Calculated properties

Q: What does PBEsol give for a (001) film of CsI (about 8 Å thick, with Tl for the outermost Cs)?
A: The ionisation energy is 5.85 eV.

Q: What does r²SCAN give for Mg3SbAs in Cmme?
A: The density ρ is 3.446 g cm⁻³, the mean distance to the closest neighbouring atom is 2.712 Å, the lattice constant a is 8.760 Å, the lattice parameter b is 9.302 Å, the cell length c is 6.378 Å and the average distance from As to its 6 nearest neighbors is 2.687 Å.

Q: What does PET-OMAD-S (machine-learned potential) give for the (11-20) face of ordered In0.5Ga0.5Bi in P3m1 (7.0 Å thick layer)?
A: The specific surface energy is 0.29 J m-2.

Q: What does PBEsol give for the (110) face of ordered W0.5Mo0.5 in Cmme (6.4 Å thick layer)?
A: The density of states N(E) averaged over approximately EF ± 0.2 eV is 1.047 states/eV per atom.

Task: estimate the PBE+D3(BJ) result for NbOBrI in C2.
Answer: enthalpy of formation -1.62 eV atom⁻¹

Q: What does PET-MAD-S 1.6 (machine-learned potential) give for ordered Mg0.5Zn0.5S0.25Te0.75 in Pmm2?
A: The cell volume per atom is 28.3 Å3/atom.

Q: What does r²SCAN give for ordered SnSe1.25S0.75 in Cm?
A: The lattice constant a is 13.13 Å, the lattice parameter b is 7.532 Å and the cell length c is 7.697 Å.

Q: What does PBE0@PBE give for Ga2BAl3N6 in P31m?
A: The theoretical band-gap energy is 5.44 eV.

Q: What does PBEsol give for Pb3STe2 in I4/mmm?
A: The minimum optical phonon frequency ω_min at the Γ point (imaginary modes negative) is -75.34 1/cm.

Q: What does PET-MAD-S 1.6 (machine-learned potential) give for the (11-20) face of Si3C in R3m (4.9 Å thick layer)?
A: The specific surface energy is 1.21 J m-2.

Task: estimate the PBEsol result for an Al_Ge center in ordered Sn0.5Ge0.25Si0.25O2 in P2 (on 1 of 4 sublattice sites).
Answer: ΔE_sub -1.56 eV

Q: What does PBE give for a neutral Al_Zn center in Al2ZnO4 spinel (28-atom simulation cell)?
A: The mean radial shift ⟨Δr⟩ of the defect's first neighbours (negative if inward) is -0.137 Å and the max. displacement of host atoms is 0.142 Å.

Task: estimate the PBE result for the (010) face of Ge2BiSbTe5 in Cm (12.1 Å thick layer) (remark: doubtful: it includes the strain energy of another functional's geometry).
Answer: specific surface energy 0.16 J m-2

Task: estimate the LAK result for a neutral V_Ir center in IrTiO4 in Cmmm (24-atom simulation cell).
Answer: density of states N(E) averaged over approximately EF ± 0.4 eV 0.503 states/eV per atom

Task: estimate the PBEsol result for SnGaCu6 in P-6m2.
Answer: density of states N(E) averaged over approximately EF ± 0.4 eV 0.304 states/eV per atom

Q: What does HSE06@PBE give for the (100) face of ordered Cs0.5K0.5HF2 in I422 (11.9 Å thick layer) (remark: doubtful: the cells may differ in a second way, such as a distortion that only some of them made, so their differences needn't come from the stated change)?
A: The ionisation energy is 9.33 eV.

Q: What does PBE give for the (100) surface of GaAlO3 in Pmn21 (7.7 Å film) (remark: doubtful: the cells may differ in a second way, such as a distortion that only some of them made, so their differences needn't come from the stated change)?
A: The ionisation energy is 6.62 eV.

Q: What does PBE give for a neutral V_Ta center (site 1 of 2) in Ta2ZrC3 in Pmmn (24-atom simulation cell)?
A: The mean radial shift ⟨Δr⟩ of the defect's first neighbours (negative if inward) is 0.083 Å and the max. displacement of host atoms is 0.105 Å.

As measured, In0.5Ga0.5N (alloy, wurtzite, P63mc) has a band gap of 1.75 eV (film, 295 K, optical absorption).
Task: estimate the HSE06@PBE result for the (11-20) face of ordered In0.5Ga0.5N in P3m1 (10.1 Å thick layer).
Answer: theoretical direct gap Eg,dir 1.663 eV

Q: What does MACE-MPA-0 (machine-learned potential) give for GeSc2Te4 in I-4m2?
A: The cell volume per atom is 29.6 Å3/atom.

Q: What does PBEsol give for a neutral P vacancy in Au3PS3 in R3c (28-atom cell, from the pure elements)?
A: The defect formation energy is 2.46 eV.

Q: What does PBE+D3(BJ) give for an I_Te center in ordered W0.5Mo0.5S1.5Te0.5 in P3m1 (on 1 of 4 sublattice sites)?
A: The ΔE_sub is 0.76 eV.

When Pd3Hf (P63/mmc) is measured, the volume is 15.57 Å³/atom (diffraction).
Q: What does r²SCAN give for D024 Pd3Hf in P63/mmc?
A: The cell volume per atom is 15.8 Å3/atom.

Task: estimate the PBE result for ordered Zr0.5Ti0.5GeSi in C2.
Answer: cell volume per atom 16.4 Å3/atom